When CuIn2AsTe2 (space group I-4m2) (temperature: 300) is calculated with HSE06, the component of the lattice thermal conductivity tensor along c at 300 K (DFT-HSE06, BTE) is 5.93 W/(m·K). When ZnScGaO4 (space group P4_122, #91) (gap: G0W0) is calculated with the Bethe-Salpeter equation (on r2SCAN's bands, from G0W0's gap), the calculated excitation energy of the lowest bright exciton (using the G0W0 quasiparticle gap) is 5.40 eV. We ran HSE06 on LiSiBO4 (space group I-4) and found that its calculated smallest valence-to-conduction band separation at the same k-point is 9.06 eV, its volumetric mass density is 2.76 g/cm3 and its energy relative to competing phases is -2 meV per atom. When cubic Laves phase ScCo2 is calculated with r2SCAN, the net magnetization is 0.70 μ_B/atom. We ran r2SCAN on K2Ga2Sb2O7 (space group P-3m1, #164) and found that its volumetric mass density is 4.04 g/cm3, its energy relative to competing phases is -29 meV per atom and its crystal binding energy relative to isolated atoms is 4.34 eV per atom. When RbSn (space group I41/acd) is calculated with r2SCAN, the atomic volume is 42.4 Å³/atom. In experiments on it, the volume is 41.50 Å³/atom (295 K, diffraction). We ran r2SCAN+rVV10 on CaZnTeS (space group R3m, #160) and found that its κ_lat along the a axis at 300 K from the phonon Boltzmann equation in r2SCAN is 3.96 W/(m·K), its κL along b at 300 K (r2SCAN, phonon BTE) is 3.96 W/(m·K), its κL,c(300 K) from DFT (r2SCAN) + phonon BTE is 1.34 W/(m·K), its phonon mean free path at 50% cumulative lattice thermal conductivity at 300 K (BTE, r2SCAN) is 15.6 nm, its lattice contribution to the thermal conductivity at 300 K (directional average, single isotope per element, r2SCAN + BTE) is 3.12 W/(m·K) and its r2SCAN BTE 4ph share of heat-carrying phonon scattering at T = 300 K is 15.5 %. When Nb3Se4 (space group P63/m) is calculated with r2SCAN+D4, from the optical spectrum, the free-carrier plasma frequency ωp is 1.68 eV. We ran r2SCAN on ZrTiPd (space group Amm2, #38) and found that its bulk elastic modulus is 133 GPa. When CaHf3N4 (space group Cmmm) is calculated with r2SCAN, the volumetric mass density is 10.87 g/cm3, the energy relative to competing phases is 25 meV per atom, the crystal binding energy relative to isolated atoms is 6.94 eV per atom and the density of states at the Fermi level is 0.20 per eV per atom. We ran HSE06+D3 on ordered BeTe0.5Se0.5 (space group I-42d, #122) and found that its calculated smallest valence-to-conduction band separation at the same k-point is 2.82 eV, its calculated electronic band gap Eg with SOC included is 2.60 eV, its volumetric mass density is 4.99 g/cm3 and its energy relative to competing phases is 25 meV per atom. When Zr6CuO(1 -1 2) (space group P-1, #2) is calculated with r2SCAN, the vacuum work function is 3.59 eV. When Ti2Ni3Cu3 (space group Pmm2, #25) is calculated with r2SCAN, the net magnetization is 0.00 μ_B/atom. When RbTl2NbO4 (space group Imm2) is calculated with r2SCAN, the atomic volume is 22.9 Å³/atom. When Sr2Pd2Ge(1 0 1) (space group Fdd2, #43) is calculated with r2SCAN, the specific surface energy is 0.86 J/m². We ran r2SCAN+rVV10 on SrTh2Te5 (space group P21/c) and found that its shear modulus G is 23 GPa and its Young modulus is 60 GPa. We ran r2SCAN on Ga5As3Te3 (space group Cm, #8) (temperature: 300) and found that its r2SCAN Boltzmann-transport lattice thermal conductivity κl along the best-conducting direction at 300 K is 8.67 W/(m·K), its lattice contribution to the thermal conductivity at 300 K (directional average, single isotope per element, r2SCAN + BTE) is 8.34 W/(m·K), its r2SCAN BTE 4ph share of heat-carrying phonon scattering at T = 300 K is 5.7 %, its phonon mean free path at 50% cumulative lattice thermal conductivity at 300 K (BTE, r2SCAN) is 129.1 nm, its κ_lat along the a axis at 300 K from the phonon Boltzmann equation in r2SCAN is 8.65 W/(m·K) and its κL along b at 300 K (r2SCAN, phonon BTE) is 7.29 W/(m·K). When V3Mn3Si2 (space group R32, #155) is calculated with r2SCAN, the formation energy is -0.41 eV per atom. When La5B4N9 (space group Pbcm, #57) is calculated with Boltzmann equation in r2SCAN, the relative coherence contribution to the lattice thermal conductivity at 300 K (BTE, r2SCAN) is 20.28 % and the ⟨Γ/ω⟩ (phonon BTE, r2SCAN, 300 K) is 2.19 %. We ran AMSET without the carriers' screening of phonons (r2SCAN's bands fitted to HSE06's, with spin-orbit coupling) on K2ZrSe3 (space group Cmc2_1, #36) and found that its Fröhlich scattering fraction for electrons in the impurity-free crystal at 600 K is 94 %, its n-type power factor anisotropy at 600 K (AMSET, best-axis peak over worst-axis value at the same doping) is 1000, its n-type PF_max at 600 K (AMSET, best axis) is 10.2 μW/(cm K²), its n-type electrical conductivity from AMSET at a carrier density of 10¹⁹ cm⁻³ and T = 600 K is 3 S/cm and its μn from AMSET at 600 K and 10¹⁹ electrons/cm³ is 2 cm²/(V s). We ran r2SCAN on ordered Cd0.2Zn0.8Se (space group I-4, #82) (temperature: 300) and found that its r2SCAN Boltzmann-transport lattice thermal conductivity κl along the best-conducting direction at 300 K is 8.48 W/(m·K), its lattice contribution to the thermal conductivity at 300 K (directional average, single isotope per element, r2SCAN + BTE) is 8.60 W/(m·K), its r2SCAN BTE 4ph share of heat-carrying phonon scattering at T = 300 K is 13.3 %, its phonon mean free path at 50% cumulative lattice thermal conductivity at 300 K (BTE, r2SCAN) is 195.3 nm, its κ_lat along the a axis at 300 K from the phonon Boltzmann equation in r2SCAN is 8.48 W/(m·K) and its κL along b at 300 K (r2SCAN, phonon BTE) is 8.48 W/(m·K). We ran r2SCAN on gadolinium fluorosulfide (space group P4/nmm, #129) and found that its formation energy is -3.31 eV per atom. We ran HSE06 on SmScO3 (space group Pnma) (remark: 4f moments left out) and found that its net magnetization is 0.00 μ_B/atom. We ran r2SCAN on Fe3Pd8 (space group C2/m) and found that its bulk elastic modulus is 184 GPa.